Calculated properties

ordered LiTa0.5Nb0.5O3 [C2]
functional: PBEsol
volume per atom: 11.9 A^3/atom

A15 PbV3
functional: PBEsol
density of states N(E) averaged over approximately EF ± 0.2 eV: 1.404 states/eV per atom

ordered Cd0.5Zn0.5O [Pmc21]
functional: B3LYP
calculated smallest direct gap: 1.949 eV

WMoRu6 [P-6m2], +3% biaxial strain in the (0001) plane, other dimensions held
functional: PET-OMat-S (machine-learned potential)
strain energy: 47.49 meV/atom
average in-plane stress (tensile positive): 16.44 GPa

titanium molybdenum silicide Ti3MoSi8 [C222]
functional: SevenNet-l3i5 (machine-learned potential)
volume per atom: 14.1 A^3/atom

barium magnesium bismuth antimonide BaMgBi2Sb2 [Cm]
functional: PBE
heat of formation: -0.29 eV/atom

cubic perovskite NbBaO3 [Pm-3m]
functional: PBEsol
Poisson's ratio (Voigt–Reuss–Hill average): 0.277
longitudinal sound velocity vl (polycrystalline): 6.805 km/s
isotropic aggregate VS: 3.779 km/s
θD from elastic constants: 526.0 K

SiGe [P-6m2]
functional: r2SCAN
wavenumber of the lowest-lying optical phonon at the Brillouin zone centre (negative if imaginary): 79.07 cm-1

NaCl-type sodium iodide, under an applied pressure of 1 GPa
functional: PBE
calculated band-gap energy: 3.95 eV
experiment: NaI (Fm-3m) at ambient pressure: optical gap = 5.6 eV (lowest absorption peak)

Pb3GeSe4 [P4/mmm]
functional: LAK
heat of formation: -0.50 eV/atom

W2MoReTe8 [Pm]
functional: PBE+D3(BJ)
density of states N(E) averaged over approximately EF ± 0.4 eV: 0.362 states/eV per atom

ordered In0.25Ga0.75P0.25Sb0.75 [R3m]
functional: PET-OMAD-S (machine-learned potential)
polycrystalline shear modulus in the Voigt-Reuss-Hill approximation: 25.53 GPa
E_Hill: 65.88 GPa
single-crystal elastic constant C11: 90.49 GPa
single-crystal elastic constant C12: 34.94 GPa
single-crystal elastic constant C13: 30.96 GPa
single-crystal elastic constant C33: 96.76 GPa

In3PAsSb [Imm2]
functional: revPBE+D3(BJ)
θD from elastic constants: 227.8 K

wurtzite aluminium antimonide, (0001)-plane biaxial strain: +1%
functional: PBE
strain energy: 2.046 meV/atom
average in-plane stress (tensile positive): 1.097 GPa

silver gold oxide AgAuO [P4/mmm], under an applied pressure of 2.5 GPa
functional: PET-OMat-S (machine-learned potential)
volume per atom: 16.1 A^3/atom

K2TaNbO6 [P4/mmm], +3.6% shear strain between [100] and [001]
functional: PBEsol
strain energy: 5.022 meV/atom
tangential stress: 3.509 GPa